Calculated properties

1. ScPb2TaO6 in No. 38: SevenNet-l3i5 (machine-learned potential) atomic volume 14.2 Å³/atom
2. ZrO2 in P42/nmc: GW (G₀W₀@LDA) computed band gap 5.76 eV [observed: band gap 5.8 eV (tetragonal)]
3. 3R-CaSi2 in R-3m, +2.4% biaxial strain in the (0001) plane, other dimensions held: GGA-PBE (remark: without LO-TO splitting) highest optical phonon frequency at Γ 379 cm-1 [observed: unstrained CaSi2 (layered Zintl phase, R-3m): highest zone-centre phonon 415 cm⁻¹ (powder, Raman spectroscopy)]
4. w-BN in P63mc, +2% biaxial strain in the (10-10) plane: GGA-PBE strain energy Es 14.26 meV/atom, average in-plane stress (tensile positive) 18.38 GPa